According to DFT (LDA), monoclinic VBiS4 (P2/m) has an electronic density of states near the Fermi level (within about 0.2 eV) of 0.362 states/eV per atom. According to DFT-PBEsol, GeSiO4 (Cmmm) (+0.75% uniaxial strain along [100]) has a calculated direct gap E_g,dir of 2.999 eV. According to DFT (LDA), monoclinic Nb4AsP3 (Cm) (biaxially strained by +2% in the (001) plane) has an atomic volume of 16.0 Å3/atom. At the SCAN level, a sheet of Pt3Se4S2 shows an ionisation energy of 6.19 eV. At the B3LYP level, wurtzite mercury(II) telluride (initially wurtzite) shows a calculated direct gap E_g,dir of 0.504 eV. As measured, HgTe (F-43m) has a band gap of 0 eV (a semimetal, at an unstated temperature). At the DFT-PBE level, Hg2SeTe (R3m) shows a lowest optical phonon frequency at Γ (imaginary shown as negative) of 19.88 cm-1. According to DFT-PBEsol, tetragonal MoWS6 (P4mm) (remark: doubtful) has an electronic density of states near the Fermi level (within about 0.2 eV) of 0.259 states/eV per atom. At the DFT-r2SCAN level, monoclinic BaSrRb2Br6 (P21/c) shows a directionally averaged hole effective mass (harmonic mean) of 1.614 m_0. According to DFT-PBE, tetragonal Hf2SrBaO6 (P4/mmm) (biaxially strained by +2% in the (001) plane) has an atomic volume of 15.1 Å3/atom. At the PET-MAD-S 1.6 (machine-learned potential) level, NbP (P63/mmc) (started as wurtzite) shows a relative energy vs. the I41md polymorph of 462.4 meV per atom. According to DFT-PBEsol, cubic PbGe (F-43m) has a bulk modulus B of 42 GPa. According to DFT-r2SCAN, trigonal ZnCdMgTe3 (P3m1) has a calculated direct gap E_g,dir of 1.480 eV. According to DFT-PBE, tetragonal NbRuPb2O6 (P4/mcc) has a formation energy of -1.58 eV atom⁻¹. According to GFN1-xTB (tight binding), orthorhombic SnSi3CGe3 (Pmm2) (biaxially strained by -2.4% in the (001) plane) has an atomic volume of 19.6 Å3/atom. At the DFT-PBEsol level, WN (P63/mmc) (+3% biaxial strain in the (0001) plane) shows an atomic volume of 10.4 Å3/atom. Measurements on unstrained WN (P-6m2) find a volume of 10.23 Å³/atom (diffraction). According to SCAN, tetragonal TaTiBa2O6 (P4/mmm) has an electronic density of states near the Fermi level (within about 0.2 eV) of 0.225 states/eV per atom and an electron spin polarization in an energy window around E_F of 34.47 %. According to DFT-PBE, cubic Sc3BSn (Pm-3m) ([111] axis strained uniaxially by +1%) has an atomic volume of 20.3 Å3/atom. In experiments on unstrained Sc3BSn (Pm-3m), the volume is 19.10 Å³/atom (diffraction). According to PET-MAD-S 1.6 (machine-learned potential), rhombohedral MgCdSTe (R3m) (biaxially strained by +3% in the (10-10) plane) has an atomic volume of 29.7 Å3/atom. At the DFT-r2SCAN level, hexagonal Ba3BPO3 (P63/mmc) (biaxially strained by +2% in the (0001) plane) shows a low-frequency dielectric constant of 16.2. According to DFT-r2SCAN, rhombohedral AuNaBr2 (R-3m) has a cell parameter a of 4.237 angstrom, a lattice parameter c of 19.43 angstrom, a crystallographic density D_x of 6.262 g/cm^3 and an avg. NN distance r_NN of 2.916 angstrom. According to DFT (LDA), PdCo2 (C2/m) has an electronic density of states near the Fermi level (within about 0.2 eV) of 1.110 states/eV per atom, an electron spin polarization in an energy window around E_F of -73.13 % and a maximum atom-resolved spin moment of 1.796 Bohr magnetons. According to MACE-MPA-0 (machine-learned potential), rhombohedral NbTaLi2O6 (R-3) has a second-order elastic constant C44 of 105.3 GPa, a Poisson's ratio (Hill) of 0.224, a longitudinal wave velocity of the polycrystalline aggregate of 6.817 km s⁻¹, a speed of sound (shear waves, polycrystal) of 4.063 km s⁻¹ and a Debye temperature derived from elastic moduli of 601.6 K. At the SevenNet-l3i5+D3(BJ) (machine-learned potential) level, tetragonal CdBaAsF (P4/nmm) shows a formation energy of -1.91 eV atom⁻¹. According to HSE06@PBE, 2H-tungsten(IV) selenide has a calculated band gap of 1.39 eV. In experiments on it, the band gap is 1.2 eV (2H).